DFT results

Ga3BN2P2 in P-4m2 by r²SCAN => crystallographic density Dx 4.785 g/cm³, mean NN distance 1.994 Å, lattice parameter a 3.358 Å, lattice parameter c 9.536 Å, average distance from the Ga site to its first coordination shell 1.990 Å
Mg2STe in R3m by r²SCAN => lowest zone-centre optic mode frequency (negative when imaginary) 31.45 cm⁻¹
MgAuAgIn in F-43m by AM05 => mean atomic volume 18.2 Å³ per atom
MgIn2GeN4 in I-42m by HSE => K0 153 GPa
Ga4Si3GeTe4 in Cm by PET-OMAD-S (machine-learned potential) (remark: doubtful: it includes the strain energy of another functional's geometry) => GaGeTe–GaSiTe mixing energy (R-3m endmembers as reference) 0.405 meV atom⁻¹
zinc blende magnesium telluride by LDA => mean atomic volume 32.2 Å³ per atom; vs expt.: MgTe (P63mc): volume = 33.00 Å³/atom (diffraction)
Be2MgN2 in P-3m1 by PBE0-1/3 => computed E_gap 6.81 eV
Ti2HfS6 in P-31m by rVV10 => computed E_gap 0.24 eV
AlGa4In2P7 in Imm2, -1% uniaxial strain along [100] by GFN1-xTB (tight binding) => E_strained − E_unstrained 0.688 meV atom⁻¹, σ_uniaxial (tensile > 0) -0.958 GPa
CoNiZn2 in P4/mmm by HSE => mean atomic volume 11.6 Å³ per atom
Al2Se3 (aluminum selenide) in R-3m by r2SCAN+rVV10 => mean atomic volume 21.6 Å³ per atom; vs expt.: Al2Se3 (Cc): volume = 24.63 Å³/atom (diffraction)
Ca3Ga3Ge2SbO14 in P321, on the lattice of Sr3Ga3Ge2SbO14 by MACE-MPA-0 (machine-learned potential) => lowest zone-centre optic mode frequency (negative when imaginary) -61.53 cm⁻¹